DFT results

AcCuGe (P63/mmc) by r²SCAN => density 8.38 g/cm³, energy above competing phases -60 meV/atom, cohesive energy 4.44 eV/atom, states at Fermi level 0.19 per eV per atom
SrCuGe2O6 (C2/c) by r2SCAN+rVV10 => calculated least direct gap 1.15 eV
ScP3O9 (scandium metaphosphate) (Cc, monoclinic) by r2SCAN0 => volume 13 Å³ per atom [measured: ScP3O9 (I-43d): volume = 14.24 Å³/atom (diffraction)]
Heusler SnMnCo2 by r²SCAN => density 9.19 g/cm³, cohesive energy 4.12 eV/atom, states at Fermi level 0.38 per eV per atom
Cr3GeN (Pmc21) by r²SCAN => density 6.46 g/cm³, energy above competing phases 57 meV/atom, cohesive energy 4.11 eV/atom, states at Fermi level 0.63 per eV per atom
BiYRa2O6 (Fm-3m, cubic) by r2SCANh => calculated band gap 3.6 eV
Eu2TiO4 (I4/mmm) by r2SCAN+rVV10 => formation energy -3.4 eV per atom
Mn2CuF6 (P21/c, monoclinic) by r2SCAN+U (remark: the magnetic order is undecided) => lead of parallel spins over the best other order -38 meV per magnetic atom
CoTiSi (Pnma, orthorhombic) by r²SCAN => bulk modulus 186 GPa
AuIrHf (P63/mmc, hexagonal) by PBE => formation energy -0.6 eV per atom
Cs4Rb3GdO5 (R3) by PBE => net magnetic moment 0.5 μB per atom
RaBa2Lu2UO9 (P63/mmc) by r²SCAN => volume 17 Å³ per atom
Ni2O5S (I41/amd, tetragonal) by a study of an altermagnet's splitting in HSE06 (with r2SCAN+U's k-mesh correction) => mean altermagnetic splitting in HSE06 0.120 eV
NbSe2 (niobium diselenide) (P63/mmc, hexagonal) by LDA => net magnetic moment 0.0 μB per atom
FeNbBr6 (P1) by r2SCAN+U => calculated least direct gap 0.57 eV
CaC2 (calcium acetylide) (P3121, trigonal) by r²SCAN => net magnetic moment 0.0 μB per atom